DFT results

InCsS2 (R-3m, No. 166)
functional: DFT-PBEsol
theoretical minimum direct band gap: 1.960 eV

Cd4SSe2Te (I-42m, No. 121)
functional: DFT (r2SCAN)
harmonic mean of the directional hole effective masses: 0.266 m0

HgZn3S3Te (R3m), -0.8% uniaxial strain along [1-100]
functional: hybrid DFT (HSE06)
atomic volume: 23.3 Å^3/atom

GaPd3Ba2 (Pmm2, No. 25)
functional: DFT (r2SCAN)
remark: without LO-TO splitting
maximum zone-center phonon frequency (no LO-TO splitting): 206 1/cm

Bi2Al3SbO6 (C2/m, No. 12)
functional: HISS
atomic volume: 13.1 Å^3/atom

NbPt2 (Immm), +4.5% shear strain between [100] and [001]
functional: DFT (r2SCAN)
electronic density of states near the Fermi level (within about 0.2 eV): 0.526 states/eV per atom
average Fermi velocity: 6.405 10⁵ m/s
E(ε) − E(0): 7.839 meV per atom
shear stress τ: 3.522 GPa

Mo3WC4 (P-6m2, No. 187)
functional: r²SCAN+D3(BJ)-ATM
atomic volume: 10.3 Å^3/atom

Sn2CGe (P63mc), -3.6% biaxial strain in the (10-10) plane, other dimensions held
functional: DFT (r2SCAN)
min. optical phonon freq. at Γ (imag. as negative): 32.34 1/cm

SnZnPAs (R3m, No. 160)
functional: DFT (LDA)
min. optical phonon freq. at Γ (imag. as negative): 55.50 1/cm

Ba3SrBe2As4 (Cm)
functional: PET-MAD-S 1.6 (machine-learned potential)
transverse wave speed cT in a polycrystalline solid: 2.295 km/s
ΘD (elastic): 245.0 K

InTlSr2Cl2Br4 (Pm, No. 6)
functional: DFT-PBEsol
static εr: 10.3

B2PAs (P-4m2, No. 115)
functional: DFT-PBEsol
theoretical energy band gap: 0.91 eV

tetragonal LaVO4 (I41/amd)
functional: PET-MAD-S 1.6 (machine-learned potential)
atomic volume: 15.2 Å^3/atom
lab value: LaVO4 (P21/c): volume = 13.90 Å³/atom (293 K, diffraction)

stannite-type SnHgCu2Se4, +1% axial strain in the [110] direction
functional: SevenNet-l3i5+D3(BJ) (machine-learned potential)
E(ε) − E(0): 0.350 meV per atom
stress along the uniaxial loading direction (positive for tension): 0.464 GPa

AgCu2I4 (P-42m), -2.4% biaxial strain in the (001) plane
functional: r²SCAN+SOC
remark: doubtful: the average over energy may be far from the value at the Fermi level itself, and can even change the other way
electronic density of states near the Fermi level (within about 0.2 eV): 0.641 states/eV per atom

SrSe3 (P-42_1m, No. 113)
functional: PET-OMat-S (machine-learned potential)
Hill-averaged shear modulus GH: 18.88 GPa
Hill-averaged Young's modulus: 47.58 GPa
elastic stiffness c11: 55.99 GPa
elastic stiffness c12: 36.77 GPa
elastic stiffness c13: 15.36 GPa
elastic stiffness c33: 54.49 GPa

SnSi6C (P-42m, No. 111), (001)-plane biaxial strain: +1.2%
functional: GFN1-xTB (tight binding)
theoretical energy band gap: 0.00 eV

Al2ZnCu2Se5 (Cm, No. 8)
functional: hybrid DFT (HSE06)
theoretical energy band gap: 1.69 eV

Mg4RbP2As (P4/mmm, No. 123)
functional: MN15-L
me*: 0.40 m0

Ga2CoFe (C2/m, No. 12)
functional: DFT-PBEsol
atomic volume: 11.5 Å^3/atom

InCo2Mn (Fm-3m, No. 225)
functional: DFT (r2SCAN)
electronic density of states near the Fermi level (within about 0.2 eV): 0.993 states/eV per atom
average Fermi velocity: 2.973 10⁵ m/s
spin polarization around the Fermi energy: -56.94 %
maximum local spin moment: 3.478 Bohr magnetons

NbTaB4 (Pmma, No. 51), 2:2 superlattice
functional: DFT-PBEsol
electronic density of states near the Fermi level (within about 0.4 eV): 0.315 states/eV per atom
Hill-averaged shear modulus GH: 219.1 GPa
Hill-averaged Young's modulus: 532.4 GPa
Poisson's ratio (Voigt–Reuss–Hill average): 0.215
longitudinal acoustic velocity (polycrystalline average): 7.892 km/s
transverse wave speed cT in a polycrystalline solid: 4.756 km/s

B6P2AsSb3 (P3m1, No. 156)
functional: PET-OMat-S (machine-learned potential)
min. optical phonon freq. at Γ (imag. as negative): 62.58 1/cm

Mn6Ta3ZrHf2 (Cmmm, No. 65)
functional: PBEsol+SOC
electronic density of states near the Fermi level (within about 0.4 eV): 0.893 states/eV per atom
maximum local spin moment: 0.323 Bohr magnetons
maximum on-site orbital magnetic moment (absolute value): 0.010 Bohr magnetons